Computed values

Crystal	Space group	Case	experiment	Theory	Remark	Result
Ba3P6O6N8	P-3	-	-	DFT (r2SCAN)	-	calculated band gap 5.12 eV
Sr3Zn3Al2	Cmcm	-	-	DFT (r2SCAN)	-	shear modulus 23 GPa; modulus of elasticity 57 GPa
Ho2PtGa8	P4/mmm	(113) facet	-	DFT (r2SCAN)	-	E_surf 0.94 J m⁻²
SbTeSe4	P2/m	compare: mixture	-	RPBE	-	RPBE equilibrium volume 38.41 Å3/atom; formation energy computed using the RPBE functional -0.029 eV per atom
W31Sn	Fm-3m	(110) facet	-	DFT (r2SCAN)	-	E_surf 3.35 J m⁻²
YHf3N4	P63/mmc	(0001) facet	-	DFT (r2SCAN)	-	E_vac − EF 3.61 eV
Fe2Co13	C2/m	(010) facet	-	DFT (r2SCAN)	on (010), nearest to Co and Fe	DFT-r2SCAN reaction barrier for H2O dissociation starting from the free molecule and clean surface 0.20 eV; activation barrier Ea for H2O(ads) dissociation calculated with the r2SCAN functional 0.78 eV; ETS for H2O dissociation in r2SCAN 0.2 eV; E_ads(dissociated H2O, adjacent fragments, r2SCAN) -1.14 eV
LaIr2Si2	I4/mmm	(103) facet	-	DFT (PBEsol)	-	E_surf 1.71 J m⁻²
orthorhombic SiS2	-	-	volume 24.96 Å³/atom (diffraction)	HSE06+D3	-	volume per atom 23.2 Å3/atom
Ag2ZnIn2S5	Cm	silicon atom occupying a sulfur lattice site (SiS)	-	the study of a defect (r2SCAN, against HSE06's band edges)	-	defect formation energy E_f (EF at midgap, most favorable chemical potentials) 3.08 eV
AlGeSe	R-3m	-	-	r2SCAN+rVV10	-	formation energy from the elements -0.57 eV per atom
LaSb	P4/mmm	(101) surface	-	r2SCAN+rVV10	-	E_surf 0.76 J m⁻²
TiSn4O10	P-1	(012) facet	-	DFT (r2SCAN)	-	E_surf 1.34 J m⁻²
MgAl6O10	Cm	helium interstitial (He_i)	-	DFT (r2SCAN)	-	binding energy Eb of one inserted He atom -1.24 eV; relaxation volume Ω_rel of an interstitial helium atom 3.7 Å3; total magnetic moment of the cell with one extra He atom relative to the pristine cell 0.00 μB
YTaC2	R-3m	-	-	RPA on RPBE's orbitals, for r2SCAN+rVV10's lowest face	-	RPA surface energy 1.56 J m⁻²
Ba3Tc2O8	R-3m	-	-	DFT (r2SCAN)	-	volumetric mass density 5.58 g cm⁻³; energy relative to competing phases 66 meV/atom; cohesive energy 5.56 eV per atom
C2N2	Pbca	-	-	DFT (r2SCAN)	-	volumetric mass density 1.23 g cm⁻³; energy relative to competing phases 736 meV/atom; cohesive energy 5.47 eV per atom
ZnAlSbTe	R3m	(11-20) facet	-	HSE06, as a correction to r2SCAN+rVV10	-	HSE06-calculated ionization energy (IE) 5.34 eV; HSE06 electron affinity 3.29 eV
CaMnGeO4	Pnma	-	-	r2SCAN+U	-	volumetric mass density 4.08 g cm⁻³; energy relative to competing phases -16 meV/atom
Y2RhSi2	C2/m	(010) facet	-	r2SCAN+rVV10	-	E_vac − EF 3.86 eV
BaSr2Sn3O9	C2	-	-	r2SCAN for the defects, against the other code's G0W0 band edges	-	p-type pinning energy E_pin(p) − E_VBM(G₀W₀) 1.43 eV; n-type pinning energy below the G0W0 conduction band minimum -1.06 eV
YNiB4	I4/mmm	(111) facet	-	DFT (r2SCAN)	on (111), next to B, Ni and Y	E_ads(dissociated H2, adjacent fragments, r2SCAN) -1.30 eV
Mg3Zn12SnTe16	I-4m2	-	-	HSEsol	-	volume per atom 29.8 Å3/atom
LiIr3	Imm2	(031) facet	-	DFT (r2SCAN)	-	E_surf 2.49 J m⁻²